DFT results

β-InSe; DD-PBE0; theoretical widest gap near the Fermi level: 1.261 eV; theoretical gap between filled and empty levels: 1.261 eV; vs measured: band gap 1.34 eV (as the energy of the lowest free exciton, at 17 K, by optical absorption, on a single crystal)
rhombohedral In3Al4AsSb6 (R3m); DFT-r2SCAN; lattice constant a: 4.436 Å; lattice constant c: 76.16 Å
Au3Cu (Pm-3m), Ni substituting for Au, 1 in 24; r²SCAN+rVV10; density of states within about 0.4 eV of the Fermi level: 0.292 states/eV per atom
cubic BeO(110) surface (F-43m), t_film = 8.1 Å; rMGGAC; theoretical band gap: 6.81 eV; vs measured: bulk BeO (P63mc): band gap 10.5 eV (300 K, average over anisotropy)
monoclinic Pd2InF8 (C2/m), H_i^{×} center, relative to the pure elements, supercell of 33 atoms; DFT-r2SCAN; formation energy: -0.68 eV
orthorhombic MgZnGeO4 (Imma); DFT-PBEsol; mean distance from Zn to its 6 nearest neighbours: 2.092 Å
hexagonal CaO(11-20) surface (P63/mmc), t_film = 9.9 Å; DFT-HSE06; ionization energy: 4.74 eV
ilmenite (FeTiO3); DFT-PBEsol; reflectance at 589 nm: 27.20 %; refractive index at 589 nm: 2.870; extinction coefficient at 589 nm: 0.891; refractive index at 193 nm: 1.928; extinction coefficient at 193 nm: 1.202; vs measured: refractive index 2.7 (ilmenite, at 589 nm, in the basal plane)
L12 TiIr3 (Pm-3m), V substituting for Ti, 1 in 8; r²SCAN+D3(BJ)+SOC; density of states within about 0.4 eV of the Fermi level: 0.639 states/eV per atom
La3Rh2CuIn3 (P-62m); PET-OMAD-S (machine-learned potential); lowest optical phonon at the zone centre (negative if imaginary): 60.04 cm⁻¹
orthorhombic Ti5In6(001) surface (Immm), t_film = 19.8 Å; DFT-HSE06 (remark: doubtful: it includes the strain energy of another functional's geometry); surface energy: 1.46 J/m²
cubic In2MnZnF6 (Fm-3m), Al_Zn center, 1-in-4 replacement; DFT-HSE06 (remark: doubtful: the moment doesn't fit the electron count, so bands are partly filled on this k-mesh); theoretical widest gap near the Fermi level: 3.502 eV; theoretical gap between filled and empty levels: 0.000 eV; net spin moment of the cell: 19.75 μB; largest spin moment on one atom: 4.643 μB
cubic CaSiO3 perovskite, vanadium substituting for silicon, 1-in-8 replacement; r²SCAN+rVV10; net spin moment of the cell: 1 μB; largest spin moment on one atom: 0.997 μB
rock-salt YSe(001) surface, t_film = 11.4 Å; DFT-r2SCAN; work function: 2.81 eV
rhombohedral Hf3NbMn8 (R3m), Va_Mn^{×} center (site 3 of 4), simulation box of 36 atoms; DFT-PBEsol; density of states within about 0.4 eV of the Fermi level: 1.268 states/eV per atom; spin polarisation near the Fermi level: 17.33 %; net spin moment of the cell: 12.53 μB; largest spin moment on one atom: 0.945 μB
Ga4Te2SeS, nanosheet; DFT-HSE06; theoretical widest gap near the Fermi level: 2.304 eV; theoretical gap between filled and empty levels: 2.304 eV